Calculated properties

η-Sn4Au [Ccce, #68], (001) plane strained biaxially by +2% | DFT-r2SCAN | longest Sn–X distance (X = first-shell neighbor) 3.105 angstrom | perpendicular strain ε_⊥ along the (001) normal -1.911 %
TiVPtS6 [Cm], -1% biaxial strain in the (010) plane | DFT (LDA) | largest atomic spin magnetic moment 0.851 μ_B | strain energy 1.310 meV atom⁻¹ | mean in-plane stress (negative in compression) -1.280 GPa
SrMnGe [P4/nmm] | PBEsol+SOC | electronic density of states near the Fermi level (within about 0.2 eV) 0.653 states/eV per atom | largest atomic spin magnetic moment 2.294 μ_B | maximum absolute local orbital moment 0.025 μ_B [observed: ordered moment = 3.29 μB (for Mn, at a low temperature, by neutron diffraction)]
GaB4P5 [R3m], -1.5% biaxial strain in the (0001) plane | DFT-PBEsol | volume per atom 12.7 Å3/atom
NbCu2Al [P4/mmm] | DFT-PBEsol | electronic density of states near the Fermi level (within about 0.2 eV) 0.627 states/eV per atom | average electron speed at the Fermi level 4.908 10⁵ m/s | Hill-averaged shear modulus G_H 62.54 GPa | aggregate Young's modulus Y (VRH) 166.1 GPa | c11 197.7 GPa | c12 148.8 GPa
GeSb2Se2Te2 [R-3m, #166] | DFT-r2SCAN | volume per atom 26.8 Å3/atom
WRhNi2 intermetallic [I4/mmm, #139], (100) plane strained biaxially by -1.5% | AM05 | volume per atom 12.1 Å3/atom
uranium tungsten boride (UWB4) [Cmmm, #65], (001) plane strained biaxially by +3% | AM05+SOC (remark: doubtful) | largest atomic spin magnetic moment 0.023 μ_B
C2H6N4Se2 [P21/c, #14], 3 GPa | PET-MAD-S 1.6+D3(BJ) (machine-learned potential) (remark: without LO-TO splitting) | highest Γ-point phonon frequency 3314 cm^-1
Pd3Fe2Co intermetallic [Cm, #8] | WC | net spin moment 1.40 μ_B/atom
ordered SrTe0.8Se0.2 [C2/m, #12] | MACE-MPA-0 (machine-learned potential) | ΔH_f -1.82 eV/atom
Tl2MnSnTe4 [I-42m] | PBEsol+U | largest atomic spin magnetic moment 4.565 μ_B
Mg2GdAu [I4/mmm] | DFT-PBEsol | mass density 8.235 g/cm3 | mean nearest-neighbor separation 2.977 angstrom | unit-cell parameter a 4.857 angstrom | lattice parameter c 6.886 angstrom | ⟨d⟩ from the Au site to its 8 NNs 2.977 angstrom
YAgAl intermetallic [Pnma, #62] | HSE12s | theoretical energy band gap 0.00 eV
barium strontium ruthenium oxide (Ba2SrRu3O9) [R-3m, #166] | SevenNet-l3i5 (machine-learned potential) | ΔH_f -1.76 eV/atom
MnGeO4 [C2/m, #12] | PBEsol+SOC (remark: doubtful) | electron effective mass 0.96 m_e